Simulation summary

According to SevenNet-l3i5+D3(BJ) (machine-learned potential), GaAlP2 (space group P3m1) (at 0.5 GPa) has a V/N of 20.1 Å³/atom. At the rigid-ion Morse (force field) level, CoNi5O6 (space group #164) shows a V/N of 9.2 Å³/atom. According to DFT (PBE), MoIr (space group R-3m) has a V/N of 15.1 Å³/atom. In the lab, MoIr (Pmma) shows a volume of 14.64 Å³/atom (diffraction). At the PET-MAD-S 1.6 (machine-learned potential) level, ordered Sn0.5Ge0.5Te (space group #160) ((0001)-plane biaxial strain: -2%) shows a V/N of 30.1 Å³/atom. According to DFT (PBE), Al5Cu3 (space group #6) ((001)-plane biaxial strain: -1.2%) has a V/N of 14.3 Å³/atom. At the AM05 level, Be2TaScGe2 (space group P-3m1) (at 4 GPa) shows a V/N of 13.6 Å³/atom. According to DFT (PBE), AsGaInSb (space group #156) has a V/N of 30.1 Å³/atom. At the DFT (PBEsol) level, AlBIn2N4 (space group #156) shows a V/N of 11.8 Å³/atom. At the PET-OMAD-S (machine-learned potential) level, ordered W0.5Mo0.5 (space group #12) (+0.5% [010] uniaxial strain) shows a V/N of 15.6 Å³/atom. At the DFT (PBE) level, ordered Hf0.5Zr0.5O2 (space group #59) ((001)-plane biaxial strain: +0.8%) shows a V/N of 11.5 Å³/atom. According to PET-OMAD-S (machine-learned potential), cubic Laves phase Al2La has a V/N of 21.6 Å³/atom. According to PET-MAD-S 1.6 (machine-learned potential), PbS6SrTi2 (space group #123) has a V/N of 21.7 Å³/atom. According to PET-OMat-S+D3(BJ) (machine-learned potential), tsumoite (BiTe) ((0001)-plane biaxial strain: +1.6%) has a V/N of 34.2 Å³/atom. In experiments on unstrained BiTe (P-3m1), the volume is 33.94 Å³/atom (diffraction). According to rigid-ion Morse (force field), O6SnTiZn2 (space group #146) (+0.5% [0001] uniaxial strain) has a V/N of 10.6 Å³/atom. According to PET-MAD-S 1.6 (machine-learned potential), C7Nb3Ta4 (space group #166) ((0001)-plane biaxial strain: +1.5%) has a V/N of 11.4 Å³/atom. At the CHGNet 0.3.0 (machine-learned potential) level, B2 MnNi (space group #221) shows a V/N of 12.4 Å³/atom. In the lab, it shows a volume of 13.23 Å³/atom (diffraction). At the PET-MAD-S 1.6 (machine-learned potential) level, orthorhombic LaTiO3 (space group Pnma) shows a V/N of 12.3 Å³/atom. In experiments on it, the volume is 12.52 Å³/atom (diffraction). At the DFT (PBEsol) level, O6PbSrTi2 (space group #225) (+1% [001] uniaxial strain) shows a V/N of 12.0 Å³/atom. According to SevenNet-0 (machine-learned potential), NbO5Ta (space group #10) ((100)-plane biaxial strain: +1%) has a V/N of 13.0 Å³/atom. According to rigid-ion Morse (force field), MgO3Zn2 (space group #44) (-2.4% [001] uniaxial strain) has a V/N of 11.8 Å³/atom. At the rigid-ion Morse (force field) level, MnO3Ti-I ((0001)-plane biaxial strain: -3%) shows a V/N of 10.8 Å³/atom. Experimentally, unstrained MnO3Ti (R-3) has a volume of 10.89 Å³/atom (diffraction). At the MACE-MPA-0 (machine-learned potential) level, CoNi4Si10 (space group #71) (+1% [001] uniaxial strain) shows a V/N of 13.4 Å³/atom. At the DFT-LDA level, N5Nb4V (space group #166) shows a V/N of 9.9 Å³/atom. At the PET-OMAD-S (machine-learned potential) level, F3La (space group #62) shows a V/N of 15.1 Å³/atom. As measured, F3La (P-3c1) has a volume of 13.74 Å³/atom (diffraction).